| Crystal | Space group | Functional | Calculated band gap [eV] | expt. |
|---|---|---|---|---|
| CsPu3F9 | Amm2, #38 | HSE | 1.16 | - |
| NaMnScTe3 | Cmcm, #63 | HSE | 1.79 | - |
| La3YCo | C2/m | r²SCAN | 0.00 | - |
| MgV2O4 | P-1 | HSE | 2.52 | - |
| C10H14CrN2NaO8 | C2/c, #15 | HSE | 5.48 | - |
| AgScS2 | C2/m, #12 | HSE | 2.02 | - |
| PbSb2O6-type SrSb2O6 | P-31m | HSE | 4.83 | band gap 5.0 eV (powder, optical) |
| Cu5Si | P-62m | r²SCAN | 0.00 | - |
| Ba3As4O | P21/c, #14 | r²SCAN+rVV10 | 0.60 | - |
| CsAg3Cd4F12 | Im-3, #204 | HSE | 3.09 | - |
| C15H10N2OS | P-1, #2 | r²SCAN+rVV10 | 2.24 | - |
| Sr2SiTe2Se2 | P21/m | HSE | 1.68 | - |
| CuPt-ordered InGaAs2 | R3m | GW (G0W0@HSE06) | 0.70 | Ga0.5In0.5As (alloy, F-43m): band gap 0.72 eV (polycrystal, 300 K, direct, n = 5e16 to 2.5e18 cm-3, photoconductivity) |
| LiScO2 (lithium scandate) | I41/amd, #141 | HSE | 5.75 | - |
| Ba2LaSbO6 | Fm-3m, #225 | HSE | 5.83 | - |
| NiNb3(PO4)6 | P1, #1 | HSE | 2.06 | - |
| Ba8RhAg2 | C2/m, #12 | r²SCAN+rVV10 | 0.00 | - |
| TiP2O7 (titanium(IV) pyrophosphate) | P21/c, #14 | HSE | 4.43 | - |
| KTiCl4 | C2/c | HSE | 2.56 | - |
| PaU2S6 | Immm | HSE | 0.76 | - |
| K2BaThTe4 | P2/m, #10 | HSE | 1.95 | - |
| Sr4Pd5PtP6 | Immm | HSE | 0.00 | - |
| BaZn2F7 | Cmmm, #65 | HSE | 0.00 | - |
| Pb2HfS4 | Pbam, #55 | HSE | 1.80 | - |